formula & symmetry & case & functional & remark & result & measured \\
\hline
Li2HfWO6 & R-3, No. 148 & - & r²SCAN & - & electron effective mass 0.71 m0 & - \\
ZnNbPt2 & P4/mmm & on the lattice of MgNbPt2 & r2SCAN-L & - & density of states within about 0.2 eV of the Fermi energy 0.416 states/eV per atom & - \\
PbSi7C8 & F-43m & - & vdW-DF2 & - & calculated electronic band gap 1.91 eV & - \\
NbMo2 & Fmmm & - & LDA & - & minimum optical phonon frequency ω_min at the Γ point (imaginary modes negative) 149.7 cm^-1 & - \\
ZrAuGa & F-43m, No. 216 & under uniaxial strain of -0.75% in the [001] direction & PBEsol on HSE06 bands + spin-orbit coupling & doubtful & one-third of the trace of the hole mobility tensor at 300 K 79.71 cm²/(V s); 300 K mobility of holes in the loading direction 84.58 cm²/(V s); average μ_h normal to the stress axis at 300 K 77.28 cm²/(V s) & - \\
cubic spinel Zn2GeO4 & - & - & r2SCAN+D3(BJ)-ATM & - & cell volume per atom 10.3 Å3/atom & Zn2GeO4 (R-3): volume 13.41 Å³/atom (diffraction) \\
Ni2B & I4/mcm, No. 140 & (001) biaxial strain, ε = +1% & v2-sregTM & - & density of states within about 0.2 eV of the Fermi energy 0.639 states/eV per atom & - \\
V4Ni & C2/m, No. 12 & (001) biaxial strain, ε = -1.5% & MEAM (force field) & without LO-TO splitting & highest phonon wavenumber at q = 0 (without LO–TO splitting) 333 cm^-1 & - \\
Mg2SnSiN4 & I-4, No. 82 & - & mBEEF & - & electron effective mass 0.28 m0 & - \\
hexagonal Sb2Te & P-3m1, No. 164 & (10-10) biaxial strain, ε = -0.75% & r2SCAN+D3(BJ) & - & calculated electronic band gap 0.00 eV & - \\
hexagonal close-packed Zr & - & +4.5% [11-20]/[0001] shear strain & sX-LDA & - & density of states within about 0.2 eV of the Fermi energy 0.836 states/eV per atom; Fermi velocity averaged over the Fermi surface 3.736 10⁵ m/s & - \\
Sc3ZnN & P6_3/m, No. 176 & - & HSE06 & doubtful: it includes the strain energy of another functional's geometry & formation enthalpy -0.96 eV/atom & - \\